How well do first-principles methods describe SbC2N2H5F6 (P21/c)?

Volume: calculated: HSE06+D3 11.43 Å³/atom; DFT (LDA) 10.01 Å³/atom; rVV10 11.09 Å³/atom; r2SCAN+rVV10 10.57 Å³/atom; PET-MAD-S 1.6+D3(BJ) (machine-learned potential) 10.9 Å³/atom; r2SCAN+D3(BJ) 10.81 Å³/atom; r2SCAN+D4 10.86 Å³/atom | expt.: 11.39 Å³/atom (143 K, diffraction)